Computed values

According to r2SCAN+U, tetragonal Ni4MnO5 (nickel manganese oxide) (I4/m, No. 87) has a crystal density of 6.47 g/cm³ and a decomposition energy ΔEd (compound minus competing phases) of 11 meV atom⁻¹.
At the r2SCAN level, monoclinic Cs4NiPtAs4 (cesium nickel platinum arsenide) (C2/m, No. 12) shows a magnetization M of 0.00 Bohr magnetons per atom.
At the r2SCAN+rVV10 level, TiS2I2 (C2/m) shows a crystal density of 4.21 g/cm³ and an energy of cohesion of 3.67 eV/atom.
At the HSE06 level, BaAg2PbSe4 (I222) shows a theoretical bandgap energy of 0.17 eV.
Measurements on PbNiF6 (R-3) find a volume of 13.71 Å³/atom (diffraction). At the r2SCAN level, PbNiF6 (R-3) shows an atomic volume of 13.3 Å³/atom.
At the r2SCAN level, tetragonal Ti5Mo5Ge2B4 (I4, No. 79) shows a heat of formation of -0.64 eV/atom.
At the HSE06 level, matlockite-type SrIF shows a theoretical Eg^dir of 5.46 eV, a theoretical band gap with SOC of 5.11 eV, a crystal density of 4.43 g/cm³ and a decomposition energy ΔEd (compound minus competing phases) of -26 meV atom⁻¹.
At the r2SCAN level, hexagonal Ba-Pd-Ag compound BaPd2Ag3 (P6/mmm, No. 191) shows a magnetization M of 0.00 Bohr magnetons per atom.
According to r2SCAN, hexagonal Y-Zn compound YZn9 (P6/mmm, No. 191) (NSP calculation) has a heat of formation of -0.13 eV/atom.
According to PBE, Sr2Pt3O8 (R-3m) has a magnetization M of 0.00 Bohr magnetons per atom.
According to r2SCAN, rhombohedral Sc2Be2C2S (R-3m, No. 166) has a crystal density of 3.37 g/cm³ and an energy of cohesion of 5.81 eV/atom.
At the HSE06 level, tetragonal CsTl4F5 (cesium thallium fluoride) (I-4, No. 82) shows a theoretical bandgap energy of 4.20 eV.
At the r2SCAN level, tetragonal Ti4FeGeSb2 (I4/mcm, No. 140) shows a heat of formation of -0.55 eV/atom.
At the PBE level, cubic Ti-Rh compound Ti5Rh3 (Im-3m, No. 229) shows a magnetization M of 0.00 Bohr magnetons per atom.
According to PBE, LiMnNiGe (F-43m) has a heat of formation of -0.24 eV/atom.
Experimentally, Si (Fd-3m) has a smallest direct gap of 3.48 eV. At the HSE06 level, Si shows a theoretical Eg^dir of 3.31 eV.